HgAlSiSb3 (space group Pm) by r2SCAN+rVV10 -> ρ 6.17 g/cc, energy above the lowest-energy combination of other phases 47 meV per atom, cohesion energy 2.98 eV per atom, D(E<sub>F</sub>) 0.09 per eV per atom
Mn2Al3 (space group P4132), (100) surface by DFT (r2SCAN) -> E<sub>surf</sub> 1.53 J/m2
Cs<sub>2</sub>Au<sub>2</sub>CdBi<sub>2</sub> (space group Ibam) by hybrid DFT (HSE06) -> computed E<sub>g</sub> (direct) 1.51 eV, computed band gap with SOC 1.35 eV
Mg<sub>3</sub>HfO<sub>5</sub> (space group P-1) by DFT (r2SCAN) -> E<sub>f</sub> -3.21 eV per atom
ordered Sc<sub>0.8</sub>In<sub>0.2</sub>N (space group P3m1) by DFT (r2SCAN) -> net magnetization 0.00 μB per atom
CaFeScO<sub>4</sub> (space group P2<sub>1</sub>/m) by r2SCAN+U -> net magnetization 0.00 μB per atom
BaAu<sub>3</sub>GaS<sub>4</sub> (space group P2<sub>1</sub>2<sub>1</sub>2<sub>1</sub>) by DFT (r2SCAN) -> E<sub>f</sub> -0.87 eV per atom
Co2PtS3 (space group P-3m1) by r2SCAN+rVV10 -> atomic volume 15.3 A^3/atom
MnFeB4 (space group Cmmm) by DFT (r2SCAN) -> net magnetization 0.00 μB per atom
LaTiAs<sub>2</sub> (space group P2/m) by r2SCAN+rVV10 (remark: the magnetic order is undecided) -> largest site-resolved magnetic moment 0.35 μB, magnetic polarization J 0.03 T, magnitude of the spin polarization at the Fermi level 40 %, energy of the lowest non-ferromagnetic order relative to the ferromagnetic state 0.0 meV per magnetic atom
ZrSnS<sub>3</sub> (space group Pnma) by r2SCAN+rVV10 -> computed bandgap 1.13 eV [measured: band gap = 1.21 eV (powder, optical measurement)]
ScF<sub>3</sub> (space group Pnna) by DFT (r2SCAN) -> atomic volume 16.2 A^3/atom [measured: ScF3 (Pm-3m): volume = 16.15 Å³/atom (300 K, diffraction)]
Al<sub>7</sub>C (space group P2<sub>1</sub>/c) by DFT (r2SCAN) -> E<sub>f</sub> 0.01 eV per atom
Fe<sub>3</sub>MoO<sub>6</sub> (space group R-3), transition: Curie by HSE06 fit to orders -> mean-field Curie temperature from HSE06 energy mapping 946 K, Curie-Weiss temperature from HSE06 energy mapping -689 K, spin-wave bandwidth (HSE06, total-energy mapping) 280 meV, spin-wave stiffness D from HSE06 energy mapping 257 meV Å²
InTa3N6 (space group C2/m), no spin by DFT (r2SCAN) -> E<sub>f</sub> -0.95 eV per atom
Co<sub>2</sub>Rh<sub>4</sub>Be<sub>3</sub>Al<sub>2</sub> (space group R-3m) by PBEsol+DMFT at 600 K with a fixed double counting -> DMFT magnetic-ion character of the band-edge states (lesser of the two edge values, 0 if there is no gap or a broad band defines it) 0.00 %
Ni<sub>2</sub>WO<sub>5</sub> (space group P-1) by r2SCAN+U -> largest site-resolved magnetic moment 1.71 μB, magnetic polarization J 0.00 T, energy of the lowest non-ferromagnetic order relative to the ferromagnetic state -55 meV per magnetic atom
Cr2Ga3Si (space group P4mm) by DFT (r2SCAN) -> ρ 6.08 g/cc, energy above the lowest-energy combination of other phases 82 meV per atom, cohesion energy 3.43 eV per atom, D(E<sub>F</sub>) 0.23 per eV per atom
Fe8S7Cl (space group P4mm) by DFT (r2SCAN) -> shear modulus 16 GPa, Young's modulus E 37 GPa
As<sub>9</sub>F (space group R3) by r2SCAN+rVV10 -> atomic volume 30.1 A^3/atom
SmMgAu<sub>4</sub>Al<sub>5</sub> (space group I-4m2) by DFT (PBEsol) -> shear modulus 35 GPa, Young's modulus E 95 GPa
HfCr<sub>4</sub>C<sub>5</sub> (space group P6<sub>3</sub>/mmc) by DFT (r2SCAN) -> bulk modulus 316 GPa
MgCoMnAlO6 (space group R-3) by DFT (r2SCAN) -> bulk modulus 228 GPa
GaSbO<sub>4</sub> (space group P2<sub>1</sub>2<sub>1</sub>2) by r2SCAN+rVV10 -> atomic volume 10.5 A^3/atom
Nb2Fe (space group I4/mmm), (101) surface by DFT (PBEsol) -> work function φ 3.26 eV
ZnRh<sub>2</sub>SiS<sub>6</sub> (space group Imma) by DFT (r2SCAN) -> E<sub>f</sub> -0.74 eV per atom
(10-12)-oriented CrNb<sub>2</sub>N<sub>3</sub> surface (space group P-62m) by DFT (r2SCAN) -> work function φ 3.83 eV
CrO(PO<sub>4</sub>) (space group Pnma) by r2SCAN+U -> atomic volume 12.0 A^3/atom
RuOs<sub>2</sub>O<sub>6</sub> (space group Pnnm) by PBEsol+DMFT at 600 K, paramagnetic -> DFT+DMFT mass enhancement factor 1.07, DMFT Sommerfeld coefficient C<sub>el</sub>/T per formula unit 22.3 mJ/(mol K²), largest equal-time local moment along one axis in DMFT 1.41 μB, largest long-lived local moment of the paramagnet along a single axis from dynamical mean-field theory 0.23 μB, DMFT spectral gap in the paramagnetic state 0.0 eV
Y<sub>6</sub>CrTe<sub>2</sub> (space group P-62m) by DFT (r2SCAN) -> atomic volume 28.2 A^3/atom
ScTi<sub>2</sub>C<sub>2</sub>N (space group P3m1) by DFT (r2SCAN) -> E<sub>f</sub> -1.27 eV per atom
BaGa<sub>2</sub>MoS<sub>6</sub> (space group P6<sub>3</sub>/mcm) by DFT (r2SCAN) -> E<sub>f</sub> -1.01 eV per atom